PBEsol gives the (100) facet of tetragonal Sr<sub>2</sub>CuCrO<sub>3</sub>S (space group P4/nmm) (7.7 Å thick film) a calculated bandgap of 0.25 eV.
PBEsol predicts that the (100) facet of tetragonal MgYSn<sub>2</sub> (space group I4/mmm) (4.5 Å thick film) has a calculated bandgap of 0.00 eV.
SG4 predicts that the (11-20) facet of rhombohedral Be<sub>6</sub>NiZn (space group R-3m) (9.2 Å thick film) has a calculated bandgap of 0.00 eV.
LDA gives the (100) facet of monoclinic Ti<sub>2</sub>CoIn (space group C2/m) (6.2 Å thick film) a calculated bandgap of 0.00 eV.
HSE06 predicts that the (010) surface of TlTaSe3 (space group Pnma) (5.4 Å film) has a calculated bandgap of 1.76 eV.
HISS predicts that the (010) facet of monoclinic ordered In<sub>0.8</sub>Al<sub>0.2</sub>N (space group Cm) (6.9 Å thick film) has a calculated bandgap of 2.07 eV.
HSE06+D3 gives an isolated sheet of monoclinic Hf<sub>2</sub>ZrS<sub>4</sub>Se<sub>2</sub> (space group C2) (1-layer) a calculated bandgap of 1.75 eV.
vdW-DF-cx predicts that hexagonal Al<sub>3</sub>PAs<sub>2</sub> (space group P6<sub>3</sub>mc) has a calculated bandgap of 1.62 eV.
HSE06 predicts that orthorhombic ordered InP<sub>0.5</sub>Sb<sub>0.5</sub> (space group Amm2) has a calculated bandgap of 0.00 eV.
r²SCANh predicts that trigonal Ba<sub>2</sub>SrPb<sub>2</sub>Nb<sub>4</sub>O<sub>15</sub> (space group P3m1) has a calculated bandgap of 4.02 eV.
HSE06 predicts that the (11-20) surface of CdHgSeTe (space group R3m) (8.9 Å film) has a calculated bandgap of 1.59 eV.
HSE06 predicts that MgPb3Te3Se (space group P1) has a calculated bandgap of 1.05 eV.
N12 predicts that the (311) facet of cubic PtIn<sub>2</sub> (space group Fm-3m) (3.8 Å thick film) has a calculated bandgap of 0.00 eV.
r²SCAN gives orthorhombic ZrSnSe<sub>4</sub> (space group Imm2) a calculated bandgap of 0.51 eV.
HSEsol gives orthorhombic IrPdSi<sub>2</sub> (space group Pmc2<sub>1</sub>) a calculated bandgap of 0.00 eV.
HISS+SOC predicts that orthorhombic CuSn<sub>2</sub> (space group Pnma) has a calculated bandgap of 0.00 eV.
HSE06 gives the (110) facet of orthorhombic SrCuMnSe<sub>3</sub> (space group Cmcm) (7.5 Å thick film) (remark: doubtful) a calculated bandgap of 0.24 eV.
HSE06 gives monoclinic In<sub>4</sub>Ga<sub>2</sub>SbP<sub>5</sub> (space group C2/m) a calculated bandgap of 0.00 eV.
DD-PBE0 predicts that trigonal Cs<sub>2</sub>Br<sub>2</sub>ClF<sub>3</sub> (space group P3m1) has a calculated bandgap of 7.06 eV.
HSE06 predicts that the (110) facet of cubic MgRuNiGa (space group F-43m) (6.3 Å thick film) has a calculated bandgap of 0.00 eV.
AM05 gives the (110) facet of tetragonal MgY<sub>2</sub>Au (space group P4/mmm) (10.4 Å thick film) a calculated bandgap of 0.00 eV.
Measurements on bulk Nd2O2S (P-3m1) find a band gap of 4.28 eV (optical band gap). PBEsol predicts that the (10-11) facet of trigonal Nd<sub>2</sub>O<sub>2</sub>S (space group P-3m1) (9.0 Å thick film) (remark: doubtful) has a calculated bandgap of 0.17 eV.
As measured, bulk CeO2 (cubic, Fm-3m) has a band gap of 3.2 eV. optB88-vdW predicts that the (111) surface of ceria (CeO2) (space group Fm-3m) (15.6 Å film) has a calculated bandgap of 1.17 eV.
HSE06 gives the (0001) facet of rhombohedral Sc<sub>4</sub>IrNi<sub>2</sub> (space group R-3m) (14.4 Å thick film) a calculated bandgap of 0.00 eV.
HISS gives orthorhombic YSnSi (space group Fdd2) a calculated bandgap of 0.00 eV.
r²SCAN+SOC gives the (110) surface of HfFeIrGa (space group F-43m) (4.3 Å film) a calculated bandgap of 0.00 eV.
HSE06 predicts that the (110) facet of tetragonal Sc<sub>5</sub>MnCu<sub>4</sub> (space group P4/mmm) (6.7 Å thick film) has a calculated bandgap of 0.00 eV.
Measurements on BN (hexagonal, P63/mmc) find a band gap of 5.9 eV (monolayer, 298 K, approximate value). HSE06 gives an isolated sheet of h-BN (N = 3 layers) a calculated bandgap of 5.68 eV.
HSE06 predicts that cubic CrAl<sub>12</sub> (space group Im-3) has a calculated bandgap of 0.00 eV.
vdW-DF2 predicts that tetragonal Ta<sub>8</sub>CuAuAl<sub>2</sub> (space group P422) has a calculated bandgap of 0.00 eV.
HSEsol predicts that In2Al3P5 (space group R3m) has a calculated bandgap of 1.72 eV.
HSE06 gives the (101) surface of Ti6CBi2 (space group I4/mmm) (4.8 Å film) (remark: doubtful) a calculated bandgap of 0.37 eV.